Simulation summary

At the PBEsol level, ZnCd3Te4 in P-43m shows a Poisson's ratio (Voigt–Reuss–Hill average) of 0.335, a longitudinal sound speed in the polycrystalline material of 3.348 km/s, a polycrystalline transverse sound velocity of 1.667 km/s and a Debye temperature from elastic constants of 174.5 K. At the r2SCAN+rVV10 level, Sr2NiMoO6 in Fm-3m (at 4.5 GPa) shows a largest local magnetic moment (spin contribution) of 1.670 μ_B. As measured, Sr2NiMoO6 (I4/m) at ambient pressure has an ordered moment of 1.88 μB (for Ni, 20 K, neutron powder diffraction). According to PBE, CaBi₂SnO₆ in R3̄, no. 148 has a softest optical mode frequency at q = 0 (negative if unstable) of 88.59 cm⁻¹. According to PBE, CsYNi4As4 in C2/m has a DOS within ~0.2 eV of EF of 0.646 states/eV per atom.